Task: estimate the LDA result for anatase-type ZrO₂.
Answer: lowest ω_opt(Γ) (< 0 if imaginary) 121.0 cm⁻¹, mean electronic dielectric constant ε_∞ 4.471, static refractive index n(0) averaged over directions 2.115 and birefringence (n_e − n_o) -0.049
As measured, ZrO2 (baddeleyite, P21/c) has a size of the birefringence of 0.07 (greatest minus least index). As measured, ZrO2 (phase not stated) has an electronic permittivity of 4.8 (refractive index squared) and a refractive index of 2.13.

Task: estimate the HSE12s result for HfPtNi₂ (P4/mmm, no. 123).
Answer: calculated bandgap 0.0 eV

Q: What does PBEsol give for Si2Se3O (C2)?
A: The Γ-point frequency of the computational cell's topmost phonon branch is 965.9 cm⁻¹.

Q: What does r2SCAN give for ordered Ba₀.₅Sr₀.₅WO₄ (I4̄, no. 82)?
A: The ε(0) is 9.

Q: What does HSE06 give for Pd₃Cu₂AuIn₆ (R3̄, no. 148)?
A: The calculated bandgap is 0.0 eV.

Task: estimate the WC result for ordered Hf₀.₅Ti₀.₅Ta₄Mo (P1̄, no. 2) (remark: doubtful: it includes the strain energy of another functional's geometry).
Answer: mixing energy relative to TiTa₄Mo and HfTa₄Mo in the C2/m structure 4.457 meV/atom

Task: estimate the r2SCAN result for orthorhombic LaGaO₃ (Pnma, no. 62) (under biaxial strain of +1.5% in the (001) plane).
Answer: calculated bandgap 4.2 eV
In the lab, unstrained LaGaO3 (Pnma) shows a band gap of 4.4 eV.

Q: What does DD-r2SCANH give for ordered Mg₀.₈Zn₀.₂O (I4/mmm, no. 139) (at a pressure of 12 GPa)?
A: The calculated lowest direct band-gap energy E_dir is 7.747 eV.

Task: estimate the HSE06 result for Ir2ZnGe (P4/mmm).
Answer: elastic tensor component C33 290.8 GPa, elastic tensor component C44 39.57 GPa, ν (Hill average) 0.399, aggregate compressional wave velocity V_P 4.410 km/s, polycrystalline transverse sound velocity 1.811 km/s and Debye temperature from elastic constants 254.4 K

Task: estimate the MACE-MPA-0 (machine-learned potential) result for ZrNi₆Si₄ (P6̄m2, no. 187).
Answer: cell volume per atom 12 Å3/atom

Task: estimate the HSE06+BSE result for AlTaO₄ (F4̄3m, no. 216).
Answer: binding energy of the first direct exciton 2.161 eV, optical gap (lowest bright exciton) 4.582 eV and index of refraction at 589 nm (excitons included) 1.598

Q: What does r2SCAN give for ordered PbS₀.₂₅Se₀.₅Te₀.₂₅ (Cmmm, no. 65)?
A: The calculated lowest direct band-gap energy E_dir is 0.592 eV.

Q: What does optPBE-vdW give for Mn₂AlGe (I4mm, no. 107) (uniaxial [110] strain of +2%)?
A: The avg. Fermi velocity v_F is 1.810 10⁵ m/s, the strain energy per atom is 3.649 meV/atom and the longitudinal stress in uniaxial tension (+) or compression (−) is 4.412 GPa.

Task: estimate the PBEsol result for ordered Mg₀.₂Cd₀.₈S (R3m, no. 160) (remark: doubtful).
Answer: ε(0) 9

Task: estimate the PET-OMat-S (machine-learned potential) result for Ti2NiAg (Fm-3m) (remark: without LO-TO splitting).
Answer: highest phonon wavenumber at q = 0 (without LO–TO splitting) 212 cm⁻¹

Q: What does HSE06 give for SrGeF6 (Fm-3m) (+2.4% biaxial strain in the (111) plane, other dimensions held)?
A: The calculated lowest direct band-gap energy E_dir is 8.436 eV, the strain energy per atom is 6.936 meV/atom and the ⟨σ_∥⟩ (tension positive) is 2.336 GPa.

Q: What does PBEsol give for CsGeSb (P3m1, no. 156)?
A: The lowest ω_opt(Γ) (< 0 if imaginary) is 61.03 cm⁻¹.

Task: estimate the PBEsol result for Sc₂CuAgSe₄ (Cm, no. 8) (at a pressure of 1.5 GPa).
Answer: cell volume per atom 21 Å3/atom

Task: estimate the PBEsol result for orthorhombic Ti₃Sn.
Answer: electronic density of states near the Fermi level (within about 0.2 eV) 1.085 states/eV per atom

Task: estimate the r2SCAN result for AgAl7 (P2/m).
Answer: cell volume per atom 16 Å3/atom

Task: estimate the rev-vdW-DF2 result for In₅N₂PAs₂ (R3m, no. 160).
Answer: electronic density of states near the Fermi level (within about 0.2 eV) 0.119 states/eV per atom

Q: What does HSE06 give for CoAlCu (I4mm)?
A: The formation energy from the elements is 0.0 eV per atom.

Task: estimate the rSCAN result for NaO (P6̄2m, no. 189).
Answer: cell volume per atom 12 Å3/atom
In experiments on it, the volume is 12.48 Å³/atom (diffraction).

Task: estimate the PBEsol result for VPdNi2Ge2 (P4mm).
Answer: incompressibility 185 GPa

Q: What does GW (G0W0 from PBE) give for MgHfIrAl (F4̄3m, no. 216)?
A: The calculated bandgap is 1.4 eV.

Task: estimate the PBEsol result for Mg₃Cd₂ZnTe₆ (P3m1, no. 156).
Answer: formation energy from the elements -0.6 eV per atom

Task: estimate the r2SCAN+D3(BJ) result for BaPtSeO₆ (P312, no. 149).
Answer: electron effective mass m* 1.13 m0

Task: estimate the r2SCAN+SOC result for tetragonal CsO₂ (I4/mmm, no. 139).
Answer: electronic density of states near the Fermi level (within about 0.2 eV) 2.287 states/eV per atom and avg. Fermi velocity v_F 0.922 10⁵ m/s

Task: estimate the HSE06 result for BaO2 (Fm-3m) (remark: doubtful: the run may have ended in a false, metastable or unconverged electronic or spin state).
Answer: electronic density of states near the Fermi level (within about 0.2 eV) 2.050 states/eV per atom and avg. Fermi velocity v_F 1.770 10⁵ m/s

Task: estimate the HSE06 result for NaInO₂ (R3̄m, no. 166).
Answer: calculated lowest direct band-gap energy E_dir 3.682 eV
In experiments on it, the band gap is 3.9 eV (rhombohedral delafossite, powder, diffuse reflectance spectroscopy).

Task: estimate the PET-OMAD-S (machine-learned potential) result for BaCaSiBi (Pmmm, no. 47).
Answer: formation energy from the elements -0.4 eV per atom

Task: estimate the r2SCAN result for Sc₂InAuO₆ (P1̄, no. 2).
Answer: Γ-point frequency of the computational cell's topmost phonon branch 668.1 cm⁻¹ and mixing energy relative to Sc₃AuO₆ and In₃AuO₆ in the P1̄ structure 1.824 meV/atom